DFT results

ScInAl2O6 (scandium indium aluminum oxide) (space group P-3m1, trigonal), at 8 GPa | HSE06 hybrid DFT | average volume per atom 10 Å^3/atom
MgCdTe2 (magnesium cadmium telluride) (space group Pmn21, orthorhombic) | GGA-PBEsol | average volume per atom 34 Å^3/atom
LaRuSi (lanthanum ruthenium silicide) (space group P4/nmm, tetragonal) | GGA-PBEsol | average volume per atom 21 Å^3/atom [lab value: volume 20.92 Å³/atom (diffraction)]
Rb2AgAuS2 (rubidium silver gold sulfide) (space group P-6m2, hexagonal) | r2SCAN meta-GGA | average volume per atom 27 Å^3/atom
Sc-Ir-Co compound ScIrCo4 (space group F-43m, cubic) | GGA-PBEsol | average volume per atom 12 Å^3/atom
Ta2CSi (space group Pmn21) | r²SCAN+SOC | average volume per atom 14 Å^3/atom
Mg2LaTaO6 (magnesium lanthanum tantalum oxide) (space group R-3, rhombohedral) | CAM-B3LYP | average volume per atom 13 Å^3/atom
BaMg4Sn2Si (barium magnesium tin silicide) (space group P4/mmm, tetragonal) | HSE06 hybrid DFT | average volume per atom 26 Å^3/atom
Ti2AlC (space group R-3m) | DFT-LDA | average volume per atom 13 Å^3/atom
L12 Pd3Sn | SevenNet-0 (machine-learned potential) | average volume per atom 17 Å^3/atom [lab value: volume 15.61 Å³/atom (diffraction)]
Bi4P2Se3S (space group Cm, monoclinic) | GGA-PBEsol | average volume per atom 25 Å^3/atom
Au5AgZn (space group P4/mmm) | r2SCAN meta-GGA | average volume per atom 18 Å^3/atom
Bi2O2Se (space group I4/mmm, tetragonal), -1.5% biaxial strain in the (110) plane | B1WC | average volume per atom 18 Å^3/atom [lab value: unstrained Bi2O2Se (I4/mmm): volume 18.49 Å³/atom (diffraction)]
RhNiAs (rhodium nickel arsenide) (space group F-43m, cubic) | AM05 | average volume per atom 14 Å^3/atom [lab value: RhNiAs (P4/nmm): volume 13.05 Å³/atom (diffraction)]
Hg4CdTe5 (mercury cadmium telluride) (space group I-4m2, tetragonal) | DFT-LDA | average volume per atom 33 Å^3/atom
Au2B (space group P63/mmc) | DFT-LDA | average volume per atom 14 Å^3/atom
Ni-Cu-Ti compound Ni2CuTi (space group I4/mmm, tetragonal) | r2SCAN meta-GGA | average volume per atom 12 Å^3/atom
Hf3TiS8 (hafnium titanium sulfide) (space group C2/m, monoclinic) | GGA-PBEsol | average volume per atom 21 Å^3/atom
tetrataenite (NiFe) | MACE-MPA-0 (machine-learned potential) | average volume per atom 11 Å^3/atom [lab value: volume 11.49 Å³/atom (diffraction)]
Pt-Ni-Cu-Al compound PtNiCu2Al4 (space group Pmmm, orthorhombic) | MS2 | average volume per atom 13 Å^3/atom
ZrMo2B2 (zirconium molybdenum boride) (space group I4/mmm, tetragonal) | r2SCAN meta-GGA | average volume per atom 13 Å^3/atom
Na2Ba2BiSb (sodium barium bismuth antimonide) (space group P-4m2, tetragonal) | GGA-PBEsol | average volume per atom 41 Å^3/atom
CdZn7Se2Te6 (space group Pmm2), -0.8% biaxial strain in the (010) plane | r2SCAN meta-GGA | average volume per atom 28 Å^3/atom
MgPbSnS3 (magnesium lead tin sulfide) (space group P3m1, trigonal) | r2SCAN meta-GGA | average volume per atom 23 Å^3/atom
Ta-Ir-Cu compound TaIr2Cu (space group I4/mmm, tetragonal), -1.6% biaxial strain in the (001) plane | BLYP | average volume per atom 15 Å^3/atom
Ni-Rh-Al compound NiRh3Al8 (space group Pm-3m, cubic) | GGA-PBEsol | average volume per atom 16 Å^3/atom
NbSbP2O10 (space group P4mm, tetragonal) | r2SCAN meta-GGA | average volume per atom 12 Å^3/atom
Sc-Zn-Al compound ScZn4Al (space group F-43m, cubic) | DFT-LDA | average volume per atom 15 Å^3/atom
VInO2 (vanadium indium oxide) (space group R-3m, rhombohedral) | r²SCAN+D3(BJ) (remark: doubtful: the cells may be in different spin or electronic states, so their differences needn't come from the stated change) | average volume per atom 13 Å^3/atom
Ti-Rh-Li compound TiRh2Li (space group P4/mmm, tetragonal) | GGA-PBEsol | average volume per atom 13 Å^3/atom
Ba2GaTaO6 (barium gallium tantalum oxide) (space group Fm-3m, cubic) | r²SCAN+D3(BJ)-ATM | average volume per atom 13 Å^3/atom
Cu2VTe3S (space group Cm) | rVV10 | average volume per atom 27 Å^3/atom